First-principles data

compound; space group; system; functional; remark; ionization potential (IP) [eV]; observed
Pb₃SSeTe; I4mm, tetragonal; (110)-oriented surface, slab thickness = 9.3 Å; HSE06@PBE; -; 4.59; -
B₂NP; R3m, rhombohedral; (112̄0)-oriented surface, slab thickness = 5.8 Å; GGA-PBEsol; -; 5.38; -
Al₃N₂P; Cmc2₁, orthorhombic; (110)-oriented surface, slab thickness = 10.1 Å; DFT-LDA; -; 5.84; -
ordered Cd₀.₂₅Hg₀.₂₅Zn₀.₅S; P3m1, trigonal; (112̄0)-oriented surface, slab thickness = 8.0 Å; GGA-PBE; -; 5.99; -
2H-molybdenum ditelluride; -; 2D form, 3-layer-thick film; GGA-PBEsol; -; 4.84; MoTe2 (P63/mmc): ionisation energy 4.9 eV ((0001) face, photoemission)
boron phosphide; P6̄m2, hexagonal; 2D form, 4-layer-thick film; rev-vdW-DF2; doubtful; 5.34; -
PbS₂Sn; P4/mmm, tetragonal; (110)-oriented surface, slab thickness = 5.9 Å; HSE; -; 4.60; -
lithium bismuthate; R3̄c, rhombohedral; (112̄0)-oriented surface, slab thickness = 10.8 Å; GGA-PBEsol; -; 7.34; -
PtS2; P-3m1; sheet, 2 layers; GGA-PBEsol; -; 5.51; -
zinc-blende InSb; F-43m; (110) surface, 11.7 Å film; r²SCAN; -; 4.76; ionisation energy 4.84 eV (single crystal, (110) face, 1x1 surface)
LiAsSe2; C2/m; (110) surface, 10.9 Å film; GGA-PBEsol; -; 5.11; -
γ-gallium selenide; R3m, rhombohedral; 2D form, 2-layer-thick film; PBEsol+D3(BJ); -; 5.29; GaSe (P-6m2): ionisation energy 5.4 eV (ultraviolet photoemission in ultrahigh vacuum)
MgCd2Te3; Imm2; (010) surface, 6.9 Å film; r2SCAN+rVV10; -; 5.79; -
BrIn₂P; Pmn2₁, orthorhombic; (100)-oriented surface, slab thickness = 4.1 Å; HSE06@PBE; -; 5.49; -
chromium sulfide bromide; Pmmn, orthorhombic; 2D form, 1L; DFT-LDA; -; 5.83; -
alpha-cristobalite silica; -; (001)-oriented surface, slab thickness = 8.9 Å; r²SCAN; -; 8.35; SiO2 (amorphous): ionisation energy 9.4 eV
zinc blende gallium phosphide; -; (110)-oriented surface, slab thickness = 3.9 Å; r²SCAN; -; 5.89; ionisation energy 5.98 eV (single crystal, (110) face, 1x1 surface)
Mg₂S₃Sn; Immm, orthorhombic; (010)-oriented surface, slab thickness = 13.7 Å; GGA-PBE; -; 4.53; -
wurtzite cadmium telluride; -; (101̄0)-oriented surface, slab thickness = 16.2 Å; GGA-PBE; -; 5.30; CdTe (F-43m): ionisation energy 5.78 eV
HfZrS4; P2/m; sheet, 2 layers; HSE06@PBE; -; 6.89; -
trigonal potassium hexafluorogermanate; -; (101̄0)-oriented surface, slab thickness = 4.9 Å; GGA-PBEsol; -; 7.10; -
Al₃PSb₂; Cmc2₁, orthorhombic; (110)-oriented surface, slab thickness = 12.5 Å; HSE; -; 5.57; -
MgCd3S2Te2; R3m; (11-20) surface, 6.5 Å film; r²SCAN; -; 5.79; -
AsGaIn₂Sb₂; Imm2, orthorhombic; (010)-oriented surface, slab thickness = 20.2 Å; HSE; -; 4.89; -